| Compound | Symmetry | System | Theory | Remark | Calculated band gap Eg [eV] | experimental value |
|---|---|---|---|---|---|---|
| GaSb | - | (110) film, about 11 Å thick, with Bi for the outermost Sb | SCAN | - | 0.29 | - |
| sodium yttrium sulfide (NaYS₂) | No. 166 | (11-20)-oriented surface, 8.0 Å thick film | revPBE | - | 2.54 | NaYS2 (R-3m): band gap = 4.01 eV (doped, band edge in photoluminescence excitation) |
| rock-salt sodium chloride | - | - | PBE | - | 5.17 | band gap = 8.5 eV (NaCl type) |
| LaAlO3 | I4/mcm | (100) surface, 10.8 Å film | LAK | - | 4.27 | bulk LaAlO3 (R-3c): band gap = 5.6 eV (single crystal, optical measurement) |
| B3 aluminum antimonide | - | - | LDA | - | 1.16 | band gap = 1.6 eV (300 K) |
| NiAs-type CrTe | P63/mmc | - | HSE06 | - | 0.00 | band gap = 0 eV (B8_1 (NiAs type), metallic, no gap) |
| (100) Lu2 N4 O3 Si3 surface | No. 113 | 11.4 Å thick film | r2SCAN | - | 1.87 | - |
| S1 Sr2 Te1 | No. 123 | - | GW (G0W0@PBE) | - | 2.98 | - |
| Al1 N4 Sc3 | No. 47 | - | PBEsol | - | 0.25 | - |
| (10-10) C2 Si1 Zr1 surface | No. 186 | 11.4 Å thick film | PBEsol | doubtful: the gap is so narrow that the bands may be crossed or inverted | 0.09 | - |
| wolframite-type nickel tungstate | - | - | HSE06 | - | 2.95 | band gap = 2.97 eV (wolframite) |
| Sb2Se3 | Pnma | sheet, 1 layer | PBE0@PBE | - | 1.99 | bulk Sb2Se3 (orthorhombic, Pnma): band gap = 1.2 eV |
| Cd1 Mg1 O4 Zn2 | No. 38 | - | revPBE | - | 0.82 | - |
| Al1 N4 Sc1 Y2 | No. 8 | - | PBEsol | - | 1.85 | - |
| (010) Cu1 Ga1 S1 Se1 surface | No. 9 | 11.5 Å thick film | PBEsol | - | 1.07 | bulk Cu1 Ga1 S1 Se1 (I-42d): band gap = 2.08 eV (experimental value quoted from Samanta) |
| Ru2CoSn | Fm-3m | (110) surface, 4.3 Å film | PBEsol | - | 0.00 | - |
| hafnium titanate (HfTiO₄) | No. 119 | (100)-oriented surface, 5.9 Å thick film | PBE | - | 2.53 | HfTiO4 (orthorhombic, Pbcn): optical gap = 3.42 eV (film, annealed, indirect allowed transition, XPS Hf:Ti 0.38:0.62, optical absorption) |
| MgZnO2 | I41/amd | (001) surface, 10.6 Å film | PBE | - | 1.44 | MgZnO2 (alloy, P63mc): band gap = 4.5 eV (film) |
| Cd4 Se5 Zn1 | No. 8 | - | MS2 | - | 1.04 | - |
| (10-10) Mg1 Na2 Sn1 surface | No. 194 | 13.0 Å thick film | SCAN | - | 0.00 | - |
| SiC | P63/mmc | (11-20) surface, 4.3 Å film | PBE | - | 0.00 | bulk SiC (4H, P63mc): band gap = 3.26 eV (below 5 K) |
| TaNiAl2 | I-4m2 | (100) surface, 7.5 Å film | PBE | - | 0.00 | - |
| Ga2 In6 S3 Se5 | - | atomically thin sheet | HSE03 | - | 2.19 | - |
| 3R-tungsten disulfide | No. 160 | atomically thin sheet, 1 monolayer | LDA | - | 1.90 | WS2 (R3m): optical gap = 2.0 eV (nanostructure, 1 layer, 295 K, photoluminescence) |